Computed values

When 2H-Si is calculated with PBE, the C33 is 205.6 GPa, the C44 is 48.70 GPa, the Poisson's ratio (Hill) is 0.217, the Vickers hardness H$_{V}$ from an empirical formula is 9.311 GPa, the isotropic aggregate V$_{P}$ is 8.646 km/s and the aggregate shear-wave velocity V$_{S}$ is 5.197 km/s. Experimentally, Si (Fd-3m) has a microindentation hardness of 11.27 GPa, a longitudinal speed of sound of 9.04 km/s and a transverse speed of sound of 5.4 km/s. Experimentally, Si (diamond cubic, Fd-3m) has a Poisson's ratio of 0.28 (300 K, (100) orientation).
We ran PET-OMat-S (machine-learned potential) on Pb4C3Ge (R3m) (remark: doubtful: it includes the strain energy of another functional's geometry) and found that its formation energy is 1.2 eV atom⁻¹.
We ran PBE+D3(BJ) on Nb$_{2}$W$_{2}$SSe$_{7}$ (No. 156) and found that its average DOS within approximately ±0.4 eV of the Fermi level is 0.386 states/eV per atom, its G$_{H}$ is 33.09 GPa, its Hill-averaged Young's modulus is 82.71 GPa, its C11 is 173.4 GPa, its C12 is 46.86 GPa and its C13 is 10.79 GPa.
When Ag$_{3}$Cu$_{3}$Sn$_{2}$ (No. 6) is calculated with MACE-MPA-0 (machine-learned potential), the B$_{0}$ is 81 GPa.
When GaAlN2 (R-3m) is calculated with PBE, the V/N is 9 A^3/atom.
We ran r2SCAN on CSi$_{3}$ (No. 156) (+0.5% isotropic strain within the (0001) plane) and found that its a-axis lattice constant is 3.432 Å, its c lattice constant is 11.66 Å, its mass density is 2.687 g cm⁻³, its nearest-neighbor distance averaged over all atoms is 2.027 Å, its shortest Si nearest-neighbour distance is 1.905 Å and its distance from Si to its farthest first-shell neighbor is 2.348 Å.
We ran PET-MAD-S 1.6 (machine-learned potential) on Sn$_{3}$Ge$_{4}$Si$_{3}$ (No. 8) (-1.6% isotropic strain within the (100) plane) and found that its V/N is 25 A^3/atom.
We ran HSE06@PBE on corundum-type In2O3 (R-3c) and found that its calculated direct gap E$_{g}$,dir is 2.633 eV. Measurements on In2O3 (Ia-3) find a band gap of 2.95 eV (ceramic, diffuse reflectance).
When Cu2InGaO4 (P-3m1) (+1.5% shear strain between [11-20] and [1-100]) is calculated with PET-OMat-S+D3(BJ) (machine-learned potential), the elastic strain energy is 0.409 meV per atom and the tangential stress is 0.708 GPa.
We ran PET-OMAD-S (machine-learned potential) on In4GaBi5 (I-4m2) and found that its V/N is 37 A^3/atom.
When SiC (No. 156) is calculated with LDA, the energy per atom referenced to the P63mc structure is 1.01 meV per atom.
When wurtzite MgTe (-2.4% isotropic strain within the (0001) plane) is calculated with LDA, the mean biaxial stress (tension positive) is -1.578 GPa.